| crystal | space group | case | method | theoretical band-gap energy [eV] | lab value |
|---|---|---|---|---|---|
| rock-salt lead(II) telluride | Fm-3m, #225 | +2% biaxial strain in the (001) plane, other dimensions held | DFT (PBEsol) | 0.71 | unstrained PbTe (rock salt, Fm-3m): band gap 0.19 eV (4 K, earlier experiment) |